Relaxed structures from a DFT study of Ni on As's site in As2Te3 (C2/m)

They can include metastable forms and reference structures, such as a clean host or a free molecule. Learned potentials proposed many of the starting structures, and made any amorphous part.

A periodic cell (As19NiTe30, charge -1), relaxed in r2SCAN+rVV10 with forces of up to 0.13 eV/Å left:
50
Lattice="-0.8559 0 9.9521 7.3066 -10.0542 0.0239 7.3066 10.0542 0.0239" pbc="T T T"
Te 5.356 -6 0.305
Te 5.28 -2.001 0.273
Te 12.688 0.003 0.304
Te 5.282 2.005 0.273
Te 5.355 6.006 0.304
As 10.031 -4.019 1.379
As 10.12 0.003 1.436
As 10.033 4.027 1.381
As 2.785 -1.91 1.577
As 2.788 1.912 1.581
Te 7.623 0.003 2.805
Te 7.597 -4.059 2.861
Te 7.595 4.065 2.858
Te 3.998 0 3.123
Te 7.775 -8.331 3.325
Te 3.792 -4.013 3.286
Te 11.091 -1.998 3.261
Te 11.09 2.007 3.262
Te 3.796 4.015 3.287
Te 7.774 8.335 3.327
As 8.678 -2.036 4.277
As 8.675 2.041 4.274
As 8.743 -6.046 4.45
As 8.74 6.049 4.45
Ni 1.867 0.001 4.682
As 5.136 -1.993 5.625
As 5.122 2.002 5.621
As 5.187 -6.015 5.686
As 5.184 6.02 5.681
As 12.592 0.004 5.766
Te 2.52 -1.86 6.341
Te 2.511 1.862 6.346
Te 10.014 -3.964 6.503
Te 10.014 3.971 6.506
Te 10.11 0.003 6.564
Te 6.191 -3.941 7.102
Te 6.146 0.007 7.099
Te 6.187 3.944 7.096
Te 6.241 -7.993 7.225
Te 6.235 8 7.224
As 10.837 -1.978 8.566
As 3.433 0.002 8.642
As 10.835 1.986 8.564
As 3.478 -4.042 8.653
As 3.477 4.045 8.656
Te 8.269 -5.999 9.629
Te 8.3 -1.997 9.583
Te 8.3 2.003 9.582
Te 8.267 6.002 9.623
Te 0.944 0.002 9.677

A periodic cell (As19NiTe30, charge -1, net moment 2 μB), relaxed in r2SCAN+rVV10:
50
Lattice="-0.8559 0 9.9521 7.3066 -10.0542 0.0239 7.3066 10.0542 0.0239" pbc="T T T"
Te 5.379 -5.989 0.322
Te 5.356 -2.005 0.292
Te 5.356 2.012 0.29
Te 5.377 5.997 0.32
Te 12.724 0.003 0.355
As 10.1 -4.049 1.374
As 10.175 0.001 1.431
As 10.101 4.052 1.376
As 2.857 -1.928 1.544
As 2.857 1.932 1.544
Te 7.575 0.001 2.714
Te 7.535 -4.035 2.778
Te 7.534 4.04 2.778
Te 7.676 -8.241 3.166
Te 7.676 8.245 3.165
Te 3.718 -4.035 3.332
Te 11.033 -2.002 3.32
Te 3.787 0.003 3.305
Te 11.031 2.008 3.32
Te 3.72 4.038 3.331
As 8.586 -2.01 4.217
As 8.585 2.012 4.216
As 8.576 -6.021 4.322
As 8.573 6.024 4.322
Ni 1.645 0.001 4.662
As 5.244 -6.025 5.734
As 5.168 -1.999 5.662
As 5.162 2.008 5.657
As 5.24 6.034 5.73
As 12.54 0.004 5.759
Te 2.619 -1.924 6.434
Te 2.616 1.928 6.435
Te 10.07 -3.974 6.554
Te 10.083 0.005 6.611
Te 10.073 3.98 6.555
Te 6.213 0.005 7.123
Te 6.275 -8.044 7.224
Te 6.215 -3.957 7.168
Te 6.215 3.966 7.162
Te 6.273 8.052 7.221
As 3.501 -4.021 8.594
As 10.867 -1.991 8.585
As 3.497 0.001 8.597
As 10.867 1.999 8.585
As 3.502 4.025 8.592
Te 8.315 -6.027 9.637
Te 8.334 -1.999 9.593
Te 8.335 2.004 9.593
Te 8.315 6.03 9.638
Te 1.012 0.001 9.661

A periodic cell (As19NiTe30, charge +1), relaxed in r2SCAN+rVV10 with forces of up to 0.11 eV/Å left:
50
Lattice="-0.8559 0 9.9521 7.3066 -10.0542 0.0239 7.3066 10.0542 0.0239" pbc="T T T"
Te 5.506 -2.083 0.212
Te 5.511 2.082 0.205
Te 5.345 -6.096 0.341
Te 5.342 6.102 0.33
Te 12.495 0 0.425
As 9.982 0 1.317
As 10.043 -4.022 1.456
As 3.051 -2 1.502
As 3.06 1.992 1.504
As 10.044 4.019 1.45
Te 7.174 -0.004 2.557
Te 7.515 -4.251 2.787
Te 7.502 4.257 2.758
Te 7.984 -8.378 3.319
Te 3.879 -4.115 3.328
Te 3.89 4.118 3.332
Te 7.975 8.374 3.319
Te 10.678 -1.924 3.352
Te 4.215 -0.001 3.417
Te 10.656 1.938 3.363
As 8.207 -2.07 4.146
As 8.178 2.066 4.129
As 8.822 -6.063 4.472
As 8.8 6.048 4.451
Ni 1.931 -0.003 4.751
As 5.214 -1.99 5.643
As 5.202 1.997 5.636
As 5.2 -6.056 5.689
As 12.533 0.004 5.744
As 5.178 6.059 5.678
Te 2.641 -1.885 6.389
Te 2.631 1.884 6.386
Te 9.996 -3.946 6.553
Te 10.029 0.004 6.559
Te 10.018 3.952 6.557
Te 6.228 -4.05 7.12
Te 6.261 0.004 7.115
Te 6.213 4.06 7.111
Te 6.222 -8.061 7.226
Te 6.213 8.067 7.218
As 10.74 -1.979 8.514
As 10.748 1.986 8.522
As 3.559 -4.148 8.63
As 3.648 -0.008 8.64
As 3.56 4.136 8.639
Te 8.21 -2.091 9.518
Te 8.217 2.104 9.51
Te 8.368 6.131 9.746
Te 8.367 -6.128 9.754
Te 1.184 0.001 9.756

A periodic cell (As19NiTe30, charge -3), relaxed in r2SCAN+rVV10:
50
Lattice="-0.8559 0 9.9521 7.3066 -10.0542 0.0239 7.3066 10.0542 0.0239" pbc="T T T"
Te 5.416 -2.017 0.281
Te 12.798 -0.097 0.333
Te 5.307 5.901 0.289
Te 5.443 -6.034 0.415
Te 5.088 1.959 0.507
As 10.036 -4.111 1.336
As 10.155 4.06 1.34
As 10.227 0.005 1.469
As 2.912 -2.015 1.652
As 2.361 1.793 1.834
Te 7.509 4.067 2.742
Te 7.71 -0.072 2.764
Te 7.538 -3.875 2.911
Te 7.294 -8.026 3.15
Te 11.217 -2.045 3.24
Te 4.219 -0.165 3.316
Te 3.563 4.016 3.297
Te 7.884 8.421 3.262
Te 3.717 -4.102 3.377
Te 10.987 1.994 3.4
Ni 1.941 0.63 3.816
As 8.517 2.033 4.184
As 8.558 6.031 4.321
As 8.445 -5.906 4.36
As 8.89 -2.027 4.394
As 5.038 -1.891 5.595
As 5.082 1.974 5.573
As 5.202 5.978 5.716
As 12.639 -0.057 5.809
As 5.392 -6.032 5.86
Te 2.504 1.784 6.252
Te 10.003 -4.033 6.513
Te 2.649 -2.073 6.626
Te 10.164 -0.002 6.61
Te 10.185 3.934 6.59
Te 6.19 0.054 7.042
Te 6.139 3.902 7.122
Te 6.318 -3.985 7.247
Te 6.368 -8.142 7.306
Te 6.268 7.925 7.258
As 3.589 -3.933 8.493
As 10.799 -2.002 8.551
As 11.003 2.017 8.699
As 3.414 3.863 8.669
As 3.416 0.015 8.751
Te 8.212 -6.013 9.581
Te 8.306 -1.932 9.566
Te 8.404 2.008 9.592
Te 0.92 -0.124 9.724
Te 8.387 6.043 9.659

A periodic cell (As19NiTe30, charge -3, net moment 2 μB), relaxed in r2SCAN+rVV10:
50
Lattice="-0.8559 0 9.9521 7.3066 -10.0542 0.0239 7.3066 10.0542 0.0239" pbc="T T T"
Te 5.352 -5.967 0.342
Te 5.26 -2.014 0.33
Te 5.297 1.994 0.34
Te 5.404 5.987 0.342
Te 12.737 0.027 0.359
As 10.099 -4.032 1.321
As 10.175 -0.021 1.415
As 10.038 4.026 1.359
As 2.758 1.949 1.538
As 2.713 -1.909 1.551
Te 7.48 -4.022 2.75
Te 7.553 -0.033 2.721
Te 7.448 3.986 2.766
Te 7.626 -8.286 3.209
Te 3.788 0.005 3.195
Te 7.606 8.324 3.203
Te 3.579 -4.021 3.335
Te 11.023 -2.004 3.303
Te 10.996 1.995 3.305
Te 3.639 4.025 3.328
As 8.575 -2.037 4.183
As 8.546 1.993 4.188
As 8.496 -6.005 4.274
As 8.435 6.021 4.27
Ni 1.737 0.014 4.686
As 5.193 -1.999 5.695
As 5.249 1.973 5.72
As 5.305 -6.008 5.78
As 12.743 0.043 5.844
As 5.442 6.024 5.823
Te 2.618 -1.897 6.397
Te 2.673 1.925 6.412
Te 10.231 -3.975 6.504
Te 10.105 3.976 6.504
Te 10.236 0 6.575
Te 6.226 -3.924 7.183
Te 6.232 -0.033 7.164
Te 6.312 3.901 7.205
Te 6.327 -7.971 7.295
Te 6.38 8.071 7.296
As 3.472 -4.006 8.639
As 10.941 -1.981 8.562
As 3.434 -0.007 8.6
As 10.869 2.012 8.571
As 3.566 4.002 8.615
Te 8.366 -1.999 9.539
Te 8.319 -5.992 9.564
Te 0.926 0.027 9.631
Te 8.317 1.971 9.561
Te 8.243 6.005 9.608

A periodic cell (As19NiTe30, charge -2, net moment 1 μB), relaxed in r2SCAN+rVV10 with forces of up to 0.14 eV/Å left:
50
Lattice="-0.8559 0 9.9521 7.3066 -10.0542 0.0239 7.3066 10.0542 0.0239" pbc="T T T"
Te 5.378 -5.981 0.333
Te 5.304 -1.995 0.329
Te 5.304 2.002 0.326
Te 5.377 5.988 0.331
Te 12.749 0.006 0.351
As 10.08 -4.048 1.354
As 10.197 0.002 1.441
As 10.083 4.056 1.357
As 2.778 -1.929 1.538
As 2.781 1.934 1.539
Te 7.513 -4.005 2.783
Te 7.603 0.005 2.763
Te 7.516 4.006 2.784
Te 7.647 -8.261 3.18
Te 3.818 0.003 3.198
Te 7.648 8.265 3.181
Te 3.669 -4.012 3.329
Te 11.066 -2.012 3.306
Te 11.067 2.018 3.306
Te 3.673 4.017 3.328
As 8.625 -2.014 4.232
As 8.628 2.019 4.234
As 8.531 -6.016 4.302
As 8.529 6.021 4.305
Ni 1.709 0.003 4.614
As 5.219 -1.993 5.719
As 5.21 2.005 5.716
As 5.293 -6.017 5.756
As 12.591 0.005 5.796
As 5.292 6.024 5.755
Te 2.653 -1.914 6.412
Te 2.647 1.919 6.417
Te 10.116 -3.985 6.538
Te 10.117 3.992 6.54
Te 10.12 0.004 6.606
Te 6.251 -3.951 7.209
Te 6.235 0.01 7.187
Te 6.249 3.958 7.209
Te 6.306 -8.021 7.257
Te 6.304 8.03 7.255
As 3.506 -4.002 8.611
As 10.893 -1.995 8.586
As 3.464 0.002 8.596
As 10.891 2.004 8.584
As 3.502 4.008 8.61
Te 8.288 -6.017 9.595
Te 8.344 -1.984 9.6
Te 0.967 0 9.638
Te 8.345 1.988 9.599
Te 8.288 6.021 9.594

A periodic cell (As19NiTe30, charge -2, net moment 3 μB), relaxed in r2SCAN+rVV10:
50
Lattice="-0.8559 0 9.9521 7.3066 -10.0542 0.0239 7.3066 10.0542 0.0239" pbc="T T T"
Te 5.373 -5.993 0.342
Te 5.319 -2.014 0.3
Te 5.321 2.019 0.303
Te 5.374 6.002 0.342
Te 12.729 0.001 0.389
As 10.078 -4.049 1.362
As 10.166 0.002 1.417
As 10.078 4.053 1.365
As 2.807 -1.929 1.55
As 2.809 1.933 1.552
Te 7.522 0.001 2.648
Te 7.487 -4.055 2.732
Te 7.486 4.056 2.731
Te 7.635 -8.278 3.205
Te 7.637 8.282 3.208
Te 3.668 -4.036 3.337
Te 10.958 -1.996 3.334
Te 3.805 0.001 3.258
Te 10.959 2 3.333
Te 3.671 4.041 3.336
As 8.49 -2.014 4.154
As 8.49 2.019 4.152
As 8.53 -6.012 4.294
As 8.527 6.015 4.293
Ni 1.715 0.004 4.696
As 5.209 -1.998 5.691
As 5.204 2.004 5.687
As 5.337 -6.021 5.784
As 12.65 0.004 5.817
As 5.336 6.027 5.779
Te 2.638 -1.93 6.427
Te 2.634 1.936 6.433
Te 10.146 -3.956 6.528
Te 10.146 3.963 6.529
Te 10.164 0.006 6.61
Te 6.221 0.008 7.127
Te 6.263 -3.933 7.185
Te 6.261 3.939 7.181
Te 6.33 -8.039 7.267
Te 6.329 8.047 7.263
As 3.519 -4.044 8.605
As 10.886 -1.975 8.582
As 3.492 0.001 8.603
As 10.888 1.981 8.581
As 3.521 4.047 8.607
Te 8.306 -6.011 9.614
Te 8.333 -1.991 9.554
Te 0.997 0.001 9.648
Te 8.337 1.999 9.551
Te 8.304 6.016 9.613

A periodic cell (As19NiTe30, net moment 1 μB), relaxed in r2SCAN+rVV10 with forces of up to 0.11 eV/Å left:
50
Lattice="-0.8559 0 9.9521 7.3066 -10.0542 0.0239 7.3066 10.0542 0.0239" pbc="T T T"
Te 5.366 -6.025 0.321
Te 5.364 -2.022 0.277
Te 12.668 0.003 0.333
Te 5.368 2.024 0.276
Te 5.367 6.031 0.321
As 10.06 -4.027 1.404
As 10.105 0 1.396
As 10.06 4.029 1.404
As 2.897 -1.937 1.561
As 2.903 1.934 1.564
Te 7.54 -0.001 2.68
Te 7.566 -4.112 2.809
Te 7.561 4.115 2.803
Te 7.779 -8.313 3.287
Te 3.791 -4.049 3.311
Te 10.972 -1.987 3.309
Te 3.923 -0.002 3.291
Te 10.968 1.992 3.309
Te 3.799 4.049 3.313
Te 7.776 8.319 3.289
As 8.523 -2.023 4.207
As 8.517 2.022 4.202
As 8.724 -6.038 4.433
As 8.715 6.035 4.429
Ni 1.793 0.001 4.719
As 5.177 -1.987 5.619
As 5.168 1.991 5.618
As 5.194 -6.018 5.697
As 5.187 6.018 5.698
As 12.561 0.002 5.761
Te 2.577 -1.889 6.374
Te 2.571 1.89 6.376
Te 10.02 -3.965 6.546
Te 10.027 3.969 6.546
Te 10.085 0.001 6.586
Te 6.201 -3.958 7.115
Te 6.199 0.001 7.094
Te 6.199 3.958 7.112
Te 6.247 -8.019 7.221
Te 6.245 8.022 7.217
As 3.493 -4.082 8.642
As 10.826 -1.965 8.564
As 10.824 1.969 8.563
As 3.496 4.08 8.647
As 3.527 -0.001 8.654
Te 8.286 -2.021 9.566
Te 8.287 2.024 9.565
Te 8.31 -6.045 9.68
Te 1.047 0.001 9.694
Te 8.306 6.042 9.672

A periodic cell (As19NiTe30, charge -1), relaxed in r2SCAN+rVV10:
50
Lattice="-0.8559 0 9.9521 7.3066 -10.0542 0.0239 7.3066 10.0542 0.0239" pbc="T T T"
Te 5.315 1.852 0.114
Te 5.309 5.99 0.329
Te 5.436 -6.084 0.441
Te 5.525 -2.017 0.416
Te 12.654 -0.003 0.46
As 3.009 -2.082 1.445
As 10.115 -0.003 1.434
As 2.882 1.906 1.36
As 10.168 3.968 1.38
As 10.043 -4.058 1.462
Te 7.34 -0.008 2.627
Te 7.394 4.044 2.614
Te 7.517 8.032 2.68
Te 7.447 -4.067 2.78
Te 7.546 -8.064 2.942
Te 3.826 4.078 3.344
Te 3.669 -4.035 3.427
Te 10.859 -1.951 3.363
Te 3.731 -0.03 3.378
Te 10.796 2.042 3.486
As 8.279 2.009 4.134
As 8.346 -2.026 4.164
As 1.243 -0.083 4.236
As 8.462 6.055 4.202
As 8.763 -6.224 4.492
As 5.001 2.181 5.482
As 5.2 6.141 5.72
As 5.311 -2.062 5.753
As 5.486 -6.021 5.862
As 12.679 0.01 5.859
Te 2.563 2.087 6.425
Te 10.024 -3.909 6.604
Te 10.19 0.053 6.614
Te 10.298 4.078 6.615
Te 2.924 -1.823 6.874
Te 6.142 4.034 7.06
Te 6.413 -3.974 7.334
Te 5.825 0.045 7.279
Te 6.271 8.028 7.32
Te 6.392 -8.082 7.382
As 3.496 4.098 8.526
As 3.722 -4.081 8.649
As 10.842 -1.977 8.621
As 10.932 2.001 8.598
Ni 3.79 -0.2 8.663
Te 1.402 -0.035 9.532
Te 8.392 2.087 9.533
Te 8.319 -1.943 9.619
Te 8.461 6.042 9.599
Te 8.31 -6.057 9.661

A periodic cell (As19NiTe30, charge -1, atomic moments summing to 1.6 μB), relaxed in r2SCAN+rVV10 with forces of up to 0.15 eV/Å left:
50
Lattice="-0.8559 0 9.9521 7.3066 -10.0542 0.0239 7.3066 10.0542 0.0239" pbc="T T T"
Te 5.399 -1.918 0.243
Te 5.383 1.93 0.237
Te 5.407 -6.056 0.38
Te 5.382 6.045 0.385
Te 12.668 -0.006 0.461
As 10.154 -4.024 1.434
As 2.926 -1.978 1.382
As 10.144 0.004 1.45
As 2.914 1.963 1.381
As 10.19 4.023 1.429
Te 7.429 -4.089 2.724
Te 7.366 0.016 2.664
Te 7.455 4.094 2.733
Te 7.515 -8.044 2.823
Te 7.52 8.02 2.818
Te 3.749 -4.048 3.404
Te 10.835 -1.996 3.436
Te 3.715 -0.003 3.395
Te 10.866 1.993 3.437
Te 3.725 4.049 3.395
As 8.33 -2.024 4.159
As 1.237 -0.012 4.245
As 8.363 2.031 4.168
As 8.582 -6.094 4.323
As 8.6 6.081 4.323
As 5.222 -2.07 5.631
As 5.189 2.082 5.618
As 5.324 -6.058 5.809
As 5.286 6.054 5.795
As 12.644 -0.007 5.86
Te 10.114 -3.979 6.619
Te 10.159 0 6.632
Te 2.783 1.951 6.647
Te 10.153 3.986 6.622
Te 2.817 -1.947 6.652
Te 6.315 -3.984 7.215
Te 5.942 0.017 7.209
Te 6.282 3.988 7.203
Te 6.322 -8.06 7.339
Te 6.307 8.035 7.33
Ni 3.63 0 8.457
As 3.635 -4.034 8.574
As 10.871 -2 8.618
As 10.883 1.988 8.605
As 3.597 4.044 8.575
Te 8.373 -6.046 9.625
Te 8.347 -2.007 9.613
Te 1.244 -0.011 9.588
Te 8.361 2.021 9.611
Te 8.407 6.039 9.62

A periodic cell (As19NiTe30, charge -3), relaxed in r2SCAN+rVV10 with forces of up to 0.10 eV/Å left:
50
Lattice="-0.8559 0 9.9521 7.3066 -10.0542 0.0239 7.3066 10.0542 0.0239" pbc="T T T"
Te 5.444 -6.145 0.379
Te 5.663 -2.05 0.447
Te 5.672 2.2 0.432
Te 5.313 6.134 0.37
Te 12.623 -0.04 0.452
As 3.191 1.874 1.319
As 3.067 -1.97 1.364
As 10.106 0.056 1.408
As 10.255 4.101 1.443
As 10.026 -4.029 1.471
Te 7.423 -4.078 2.743
Te 7.363 0.079 2.685
Te 7.422 4.104 2.67
Te 7.581 -8.112 2.834
Te 7.664 8.057 2.82
Te 3.86 -4.049 3.4
Te 10.783 -1.999 3.409
Te 10.861 1.971 3.424
Te 3.752 4.07 3.386
Te 3.91 -0.043 3.455
As 8.286 -1.996 4.174
As 8.359 2.11 4.191
As 1.422 -0.033 4.342
As 8.673 6.069 4.284
As 8.637 -6.277 4.413
As 5.091 6.021 5.641
As 5.249 -6.029 5.735
As 4.984 2.095 5.681
As 12.459 -0.012 5.758
As 4.947 -1.925 6.049
Te 2.195 -2.078 6.51
Te 2.472 2.105 6.499
Te 9.982 -0.006 6.601
Te 10.001 -4.024 6.668
Te 10.1 4.016 6.666
Te 6.18 4.065 7.102
Te 6.259 -8.128 7.222
Te 6.356 -4.108 7.157
Te 6.147 8.04 7.201
Te 5.869 0.213 7.396
Ni 3.972 -1.305 8.101
As 10.771 -1.972 8.545
As 3.836 -3.797 8.616
As 10.885 2.043 8.592
As 3.644 4.148 8.697
Te 1.947 -0.05 9.304
Te 8.262 -1.999 9.589
Te 8.378 2.085 9.608
Te 8.43 -6.14 9.701
Te 8.559 6.087 9.656

A periodic cell (As19NiTe30, charge -2, atomic moments summing to 0.8 μB), relaxed in r2SCAN+rVV10 with forces of up to 0.12 eV/Å left:
50
Lattice="-0.8559 0 9.9521 7.3066 -10.0542 0.0239 7.3066 10.0542 0.0239" pbc="T T T"
Te 5.446 -2.059 0.238
Te 5.439 2.032 0.223
Te 5.359 -6.082 0.377
Te 5.357 6.057 0.372
Te 12.633 -0.012 0.462
As 2.952 -2.024 1.364
As 10.061 -0.013 1.394
As 2.95 1.994 1.355
As 10.026 -4.019 1.482
As 10.026 3.987 1.477
Te 7.349 -0.011 2.548
Te 7.457 -4.079 2.715
Te 7.452 4.059 2.711
Te 7.616 -8.055 2.941
Te 7.614 8.032 2.943
Te 3.88 -0.011 3.293
Te 3.834 -4.092 3.36
Te 10.793 -1.966 3.377
Te 10.796 1.95 3.385
Te 3.833 4.071 3.355
As 8.268 -2.018 4.117
As 8.266 1.998 4.11
As 1.423 -0.012 4.301
As 8.802 -6.284 4.571
As 8.802 6.26 4.57
As 5.05 -2.078 5.539
As 5.049 2.079 5.526
As 5.262 -6.082 5.745
As 5.259 6.076 5.743
As 12.698 -0.007 5.868
Te 2.578 -2.052 6.475
Te 2.579 2.032 6.471
Te 10.085 -3.928 6.577
Te 10.2 -0.013 6.568
Te 10.09 3.913 6.582
Te 6.209 -3.989 7.093
Te 6.203 3.972 7.082
Te 5.76 -0.009 7.181
Te 6.328 -8.041 7.341
Te 6.325 8.025 7.341
As 3.606 -4.173 8.634
As 10.839 -1.985 8.619
As 10.844 1.966 8.616
As 3.6 4.153 8.629
Ni 3.985 -0.021 8.882
Te 8.303 -2.031 9.549
Te 1.51 -0.017 9.504
Te 8.305 2.02 9.549
Te 8.357 -6.036 9.644
Te 8.362 6.012 9.641

A periodic cell (As19NiTe30, atomic moments summing to 0.8 μB), relaxed in r2SCAN+rVV10:
50
Lattice="-0.8559 0 9.9521 7.3066 -10.0542 0.0239 7.3066 10.0542 0.0239" pbc="T T T"
Te 5.309 1.852 0.14
Te 5.473 -1.949 0.33
Te 5.37 5.988 0.339
Te 5.447 -6.065 0.421
Te 12.713 -0.006 0.454
As 10.115 -3.968 1.398
As 2.97 -2.057 1.418
As 2.889 1.944 1.401
As 10.198 3.97 1.402
As 10.187 0.018 1.452
Te 7.384 0.009 2.64
Te 7.419 4.041 2.654
Te 7.525 8.03 2.746
Te 7.46 -4.06 2.778
Te 7.545 -8.049 2.924
Te 3.709 -4.058 3.428
Te 10.883 -1.984 3.423
Te 3.727 -0.031 3.402
Te 3.824 4.041 3.42
Te 10.848 2.023 3.485
As 8.367 -2.004 4.179
As 8.328 2.012 4.166
As 8.516 6.05 4.243
As 1.24 -0.053 4.269
As 8.692 -6.152 4.444
As 4.965 2.144 5.456
As 5.201 -2.077 5.68
As 5.206 6.072 5.727
As 5.393 -6.04 5.822
As 12.666 -0.011 5.842
Te 2.562 2.019 6.543
Te 10.035 -3.945 6.641
Te 10.195 0.019 6.647
Te 10.212 4.033 6.645
Te 2.809 -1.883 6.804
Te 6.159 3.989 7.073
Te 5.776 0.034 7.212
Te 6.349 -8.066 7.349
Te 6.346 -3.983 7.256
Te 6.282 8.008 7.303
Ni 3.606 -0.048 8.482
As 3.513 4.076 8.521
As 3.702 -4.069 8.638
As 10.923 -1.987 8.619
As 10.945 1.997 8.594
Te 8.383 -1.976 9.634
Te 1.318 -0.028 9.594
Te 8.406 2.022 9.588
Te 8.449 6.024 9.623
Te 8.339 -6.044 9.678

A periodic cell (As19NiTe30, charge +1), relaxed in r2SCAN+rVV10 with forces of up to 0.13 eV/Å left:
50
Lattice="-0.8559 0 9.9521 7.3066 -10.0542 0.0239 7.3066 10.0542 0.0239" pbc="T T T"
Te 5.244 1.833 0.111
Te 5.44 -6.107 0.43
Te 5.499 -1.94 0.379
Te 5.257 6.014 0.394
Te 12.706 0.02 0.485
As 9.967 -3.863 1.342
As 2.921 -2.101 1.439
As 2.864 1.918 1.416
As 10.214 3.955 1.431
As 10.174 0.045 1.456
Te 7.07 -3.707 2.387
Te 7.298 0.207 2.557
Te 7.385 4.055 2.632
Te 7.461 7.998 2.656
Te 7.519 -8.077 2.985
Te 3.677 -0.043 3.403
Te 3.833 4.011 3.431
Te 3.609 -4.048 3.476
Te 10.652 -1.979 3.481
Te 10.832 2.029 3.527
As 8.077 -1.877 4.027
As 1.175 -0.141 4.231
As 8.289 2.07 4.181
As 8.397 6.049 4.226
As 8.771 -6.334 4.579
As 4.957 2.205 5.375
As 5.173 -2.067 5.677
As 5.207 6.11 5.743
As 5.395 -6.039 5.785
As 12.73 -0.006 5.857
Te 2.504 2.041 6.457
Te 10.232 0.011 6.625
Te 10.021 -3.919 6.65
Te 10.214 4.048 6.668
Te 2.803 -1.877 6.854
Te 6.132 4.012 7.048
Te 6.336 -3.991 7.218
Te 5.718 0.069 7.202
Te 6.366 -8.039 7.345
Te 6.311 8.015 7.344
Ni 3.572 -0.037 8.47
As 3.441 4.166 8.531
As 3.681 -4.153 8.611
As 10.958 -1.951 8.621
As 10.93 1.966 8.573
Te 8.39 -1.899 9.576
Te 1.329 -0.046 9.601
Te 8.408 2.021 9.583
Te 8.448 5.979 9.631
Te 8.272 -6.029 9.663

A periodic cell (As19NiTe30, atomic moments summing to 0.8 μB), relaxed in r2SCAN+rVV10 with forces of up to 0.11 eV/Å left:
50
Lattice="-0.8559 0 9.9521 7.3066 -10.0542 0.0239 7.3066 10.0542 0.0239" pbc="T T T"
Te 5.344 -1.875 0.241
Te 5.366 1.918 0.263
Te 5.403 -5.992 0.374
Te 12.741 0.015 0.422
Te 5.41 6.026 0.378
As 10.188 -3.989 1.417
As 2.885 -1.979 1.41
As 2.901 2.009 1.415
As 10.179 4.022 1.419
As 10.234 0.016 1.457
Te 7.452 -4.02 2.732
Te 7.453 0.011 2.711
Te 7.447 4.048 2.734
Te 7.478 -8.004 2.781
Te 7.472 8.034 2.788
Te 3.704 -4.021 3.419
Te 3.642 0.011 3.401
Te 3.701 4.042 3.431
Te 10.929 -2.006 3.467
Te 10.93 2.032 3.459
As 8.426 -2.007 4.205
As 1.157 0.015 4.224
As 8.425 2.034 4.2
As 8.529 -6.058 4.301
As 8.537 6.088 4.304
As 5.116 -2.075 5.618
As 5.124 2.094 5.623
As 5.281 -6.015 5.776
As 12.63 0.016 5.81
As 5.286 6.043 5.775
Te 10.123 -3.998 6.65
Te 10.116 4.017 6.648
Te 2.714 -1.939 6.659
Te 10.181 0.013 6.67
Te 2.729 1.944 6.685
Te 6.25 -3.944 7.203
Te 6.259 3.97 7.199
Te 6.315 -8.011 7.276
Te 5.772 0.01 7.284
Te 6.318 8.041 7.274
Ni 3.548 0.014 8.449
As 3.587 -4.024 8.58
As 10.936 -1.99 8.598
As 10.934 2.018 8.597
As 3.603 4.05 8.589
Te 8.378 -6.006 9.645
Te 8.419 -1.977 9.632
Te 1.269 0.013 9.574
Te 8.415 1.997 9.632
Te 8.364 6.029 9.638

A periodic cell (As19NiTe30, charge -2, atomic moments summing to 1 μB), relaxed in r2SCAN+rVV10:
50
Lattice="-0.8559 0 9.9521 7.3066 -10.0542 0.0239 7.3066 10.0542 0.0239" pbc="T T T"
Te 5.413 -1.93 0.247
Te 5.377 1.915 0.191
Te 5.375 -6.051 0.399
Te 5.342 6.036 0.371
Te 12.63 -0.002 0.517
As 2.953 -2.009 1.397
As 10.076 0.004 1.437
As 2.917 1.94 1.353
As 10.115 4.017 1.416
As 10.067 -4.047 1.46
Te 7.306 0.017 2.59
Te 7.43 -4.123 2.75
Te 7.422 4.117 2.72
Te 7.54 8.024 2.843
Te 7.564 -8.048 2.934
Te 3.799 4.088 3.343
Te 3.75 -4.078 3.352
Te 10.771 -1.971 3.413
Te 3.763 -0.02 3.355
Te 10.787 2.005 3.437
As 8.253 -2.023 4.121
As 8.268 2.021 4.121
As 1.301 -0.035 4.275
As 8.623 6.113 4.338
As 8.743 -6.215 4.472
As 5.157 2.183 5.585
As 5.238 -2.131 5.656
As 5.328 6.148 5.817
As 5.46 -6.104 5.886
As 12.733 0.01 5.91
Te 2.695 2.035 6.517
Te 10.134 -3.928 6.614
Te 2.778 -2.001 6.619
Te 10.224 0.022 6.588
Te 10.251 3.97 6.602
Te 5.853 0.016 7.129
Te 6.256 4.029 7.149
Te 6.338 -3.984 7.246
Te 6.39 -8.1 7.443
Te 6.346 8.052 7.391
Ni 3.69 -0.067 8.522
As 3.625 -4.08 8.569
As 10.845 -1.97 8.646
As 10.879 1.983 8.643
As 3.583 4.106 8.571
Te 8.357 -6.055 9.635
Te 8.303 -1.965 9.589
Te 1.296 -0.02 9.561
Te 8.33 2.027 9.564
Te 8.389 6.041 9.595

A periodic cell (As19NiTe30, charge -2, atomic moments summing to 1.1 μB), relaxed in r2SCAN+rVV10:
50
Lattice="-0.8559 0 9.9521 7.3066 -10.0542 0.0239 7.3066 10.0542 0.0239" pbc="T T T"
Te 5.368 1.917 0.197
Te 5.418 -1.921 0.259
Te 5.389 -6.058 0.403
Te 5.329 6.027 0.374
Te 12.627 -0.01 0.498
As 2.947 -2.01 1.384
As 10.083 0.012 1.444
As 2.907 1.926 1.361
As 10.141 4.024 1.398
As 10.063 -4.053 1.459
Te 7.316 0.015 2.643
Te 7.412 4.102 2.694
Te 7.432 -4.135 2.791
Te 7.51 8.023 2.79
Te 7.546 -8.054 2.925
Te 3.717 -4.074 3.364
Te 10.788 -1.975 3.417
Te 3.737 -0.031 3.376
Te 10.805 2.015 3.434
Te 3.779 4.071 3.353
As 8.279 -2.03 4.149
As 8.293 2.034 4.131
As 1.262 -0.053 4.251
As 8.559 6.081 4.272
As 8.714 -6.205 4.459
As 5.157 2.155 5.602
As 5.292 -2.114 5.688
As 5.284 6.127 5.808
As 5.457 -6.093 5.878
As 12.689 -0.001 5.901
Te 2.701 2.002 6.548
Te 10.095 -3.944 6.62
Te 10.187 0.029 6.602
Te 10.252 3.989 6.602
Te 2.842 -1.977 6.655
Te 5.934 0.034 7.134
Te 6.24 4.028 7.155
Te 6.359 -3.998 7.271
Te 6.373 -8.106 7.414
Te 6.305 8.042 7.368
Ni 3.701 -0.058 8.492
As 3.648 -4.049 8.563
As 10.827 -1.978 8.646
As 10.879 1.992 8.631
As 3.569 4.084 8.577
Te 8.342 -6.066 9.642
Te 8.29 -1.972 9.61
Te 1.291 -0.023 9.555
Te 8.333 2.038 9.563
Te 8.408 6.044 9.578
